DFT results

Calculations on HfCoSi (Pnma) (-2% biaxial strain in the (010) plane) with MACE-MPA-0 (machine-learned potential) yield a total energy per atom referenced to zero strain of 9.714 meV/atom and an average of the two in-plane principal stresses (tension taken as positive) of -5.562 GPa.
Calculations on SrIr2O6 (P-31m) with PBEsol yield a net spin moment of 0.1 μB/atom.
With HSE06, we obtain for MgCdTe2 (Pmn21) a D<sub>calc</sub> of 4.714 g/cc and a nearest-neighbor distance averaged over all atoms of 2.806 Å.
With BEEF-vdW, we obtain for rocksalt ZnS (Fm-3m) (-2.4% biaxial strain parallel to (001)) a mean atomic volume of 17 Å³ per atom. As measured, unstrained ZnS (4-layer polytype, P63mc) has a volume of 19.81 Å³/atom (diffraction).
Calculations on ScTe (P6<sub>3</sub>/mmc) (-1% biaxial strain parallel to (0001)) with PBEsol yield a DOS near E<sub>F</sub> (about ±0.2 eV) of 0.553 states/eV per atom, a total energy per atom referenced to zero strain of 1.166 meV/atom and an average of the two in-plane principal stresses (tension taken as positive) of -0.794 GPa.
With SCAN+rVV10, we obtain for Po<sub>3</sub>AsP (P2/c) a mean atomic volume of 28 Å³ per atom.
Calculations on CrV<sub>2</sub>WN<sub>4</sub> (P3m1) (P3m1 configuration, 14% heteroatomic pairs) with PBEsol yield a mean atomic volume of 9 Å³ per atom.
With PBEsol, we obtain for Mg<sub>2</sub>Ni<sub>2</sub>Si<sub>3</sub> (C2/m) a calculated band-gap energy of 0.0 eV.